Computed values

GLLB-SC gives zinc blende ZnS (at a pressure of 12 GPa) a hole mass (harmonic mean over directions) of 0.401 m_e. As measured, ZnS (zincblende, F-43m) at ambient pressure has a hole mass of 0.59 m_e (300 K).
PBEsol gives zinc-blende GaSb [F-43m] (at 4 GPa) a hole mass (harmonic mean over directions) of 0.066 m_e, a shear modulus (Hill average) of 33.24 GPa, a Young's modulus (Hill average) of 86.25 GPa, an elastic constant C11 of 100.9 GPa and an elastic constant C12 of 55.97 GPa. Experiment gives GaSb (F-43m) at ambient pressure a hole mass of 0.28 mₑ (of the heavy holes), a shear modulus of 34 GPa (polycrystal, 298 K), a C11 of 89.7 GPa (single crystal, 298 K, adiabatic) and a C12 of 40.2 GPa. Experiment gives GaSb (zincblende, F-43m) at ambient pressure a Young's modulus of 88 GPa (isotropic polycrystal average).
PBEsol gives CsCl-type ruthenium aluminide (under +1.5% shear between [110] and [001]) a phonon-limited resistivity at 300 K of 6.8 μΩ cm. When unstrained RuAl (Pm-3m) is measured, the resistivity is 14.3 μΩ cm (polycrystal, 300 K, van der Pauw).
PBE+SOC gives HgF2 [Fm-3m] a calculated smallest direct gap of 0.548 eV.
GLLB-SC gives SnGaSrH [P3m1] (uniaxial strain ε = +3% along [0001]) a calculated band gap of 0.88 eV.
PET-OMAD-S (machine-learned potential) predicts that L12 SnPd3 [Pm-3m] has a volume of 15.7 Å³ per atom. Experiment gives it a volume of 15.61 Å³/atom (diffraction).
PBEsol predicts that beta′-ZnCu (biaxially strained by -2% in the (111) plane) has a lowest optical phonon at the zone centre (negative if imaginary) of 202.6 cm⁻¹.
SCC-DFTB (tight binding) predicts that 2H-silicon has a volume of 20.4 Å³ per atom. In the lab, Si (Fd-3m) shows a volume of 20.02 Å³/atom (300 K, diffraction).
PBEsol gives aluminum [I4_1/amd] a volume of 18.8 Å³ per atom. In experiments on Al (Fm-3m), the volume is 16.41 Å³/atom (diffraction).
PET-OMat-S+D3(BJ) (machine-learned potential) gives zinc-blende CdSe [F-43m] a mean lattice thermal conductivity at 300 K of 8.767 W/(m K) and a mean lattice thermal conductivity at 300 K with a single isotope of each element of 9.083 W/(m K). Experiment gives CdSe (P63mc) a thermal conductivity of 7.2 W/(m K) (polycrystal, 295 K, less the electrons' part, laser flash).
PET-OMAD-S (machine-learned potential) predicts that Al3BN4 [P-43m] has a longitudinal speed of sound in a polycrystal of 11.45 km/s, a transverse speed of sound in a polycrystal of 6.926 km/s and an elastic Debye temperature of 1086 K.
PET-OMat-S (machine-learned potential) predicts that potassium sulfide [Fm-3m] has a volume of 34.7 Å³ per atom. Measurements on K2S (Fm-3m) find a volume of 33.65 Å³/atom (diffraction).
AM05 predicts that ScAlN2 [P3m1] has a lowest optical phonon at the zone centre (negative if imaginary) of 207.2 cm⁻¹.
PBE predicts that TiHfN2 [R3m] has a volume of 13.5 Å³ per atom.
PET-OMAD-S (machine-learned potential) predicts that Al2CuAu [P2/m] (remark: without LO-TO splitting) has a highest zone-center phonon of 359 cm⁻¹.
r2SCAN predicts that In3N2P [P3m1] (remark: doubtful) has a Drude plasma energy (mean over directions) of 1.639 eV, a Drude plasma energy (in the basal plane) of 1.810 eV, a Drude plasma energy (along c) of 1.230 eV and a resistivity times mean free path, ρλ (along c) of 132.7 10⁻¹⁶ Ω m².